Calculated properties

Formula, Symmetry, Case, Theory, Atomic volume [Å³/atom], experimental value
Ag2Li3Cl4Br, R3m, -, PBEsol, 23.3, -
FeCoPtNi, Pmmm, pressure: 1.5 GPa, MACE-MPA-0 (machine-learned potential), 12.5, -
BiGaO3, C2/m, -, MACE-MPA-0 (machine-learned potential), 15.0, -
BaNi2PAs, P4mm, -1.6% uniaxial strain along [110], MACE-MPA-0 (machine-learned potential), 19.2, -
NiMn, R-3m, +1.5% biaxial strain parallel to (0001), LDA, 10.2, unstrained NiMn (P4/mmm): volume 11.89 Å³/atom (diffraction)
InAl2As2Sb, Imm2, -, LDA, 25.8, -
ZrTiSi2, P21/m, -1% biaxial strain parallel to (100), PET-OMat-S (machine-learned potential), 16.2, -
Be7HgSe6Te2, Amm2, -, PET-OMAD-S (machine-learned potential), 19.4, -